Compound; Space group; System; Theory; Remark; Result; lab value
PdPtAs4; P-1; 1 + 1 superlattice; GGA-PBEsol; doubtful; "direction-averaged optical dielectric constant 27.40; zero-frequency electronic refractive index (directional average) 5.235"; -
ordered AlSb0.5As0.5; P-4m2; 1 + 1 superlattice; GGA-PBE; doubtful; "direction-averaged optical dielectric constant 11.35; zero-frequency electronic refractive index (directional average) 3.369"; -
ordered Sc0.5In0.5N; P3m1; 1 + 1 superlattice; GGA-PBEsol; -; "direction-averaged optical dielectric constant 6.932; zero-frequency electronic refractive index (directional average) 2.633"; -
rock salt silver chloride; -; -; GGA-PBEsol; -; "direction-averaged optical dielectric constant 5.523; zero-frequency electronic refractive index (directional average) 2.350; birefringence (ne − no) 0.000"; electronic permittivity = 3.97, refractive index = 2.071 (cubic, 293 K)
A-lanthanum oxide; -; -; GGA-PBEsol; -; direction-averaged optical dielectric constant 4.806; electronic permittivity = 4 (from refractive index squared)
As1 Mg3 P1; P3m1; 1 + 1 superlattice; GGA-PBEsol; -; "direction-averaged optical dielectric constant 10.11; zero-frequency electronic refractive index (directional average) 3.180"; -
germanium dioxide (GeO2); I4_1/amd; -; GGA-PBEsol; -; "direction-averaged optical dielectric constant 4.036; zero-frequency electronic refractive index (directional average) 2.009; birefringence (ne − no) 0.012"; "GeO2 (P42/mnm): electronic permittivity = 4.1 (in the basal plane); GeO2 (hexagonal, P3121): size of the birefringence = 0.04; GeO2 (quartz, P3121): refractive index = 1.735"
MoSSe; P-6m2; -; PBE+D3(BJ); doubtful; "direction-averaged optical dielectric constant 13.82; zero-frequency electronic refractive index (directional average) 3.718"; -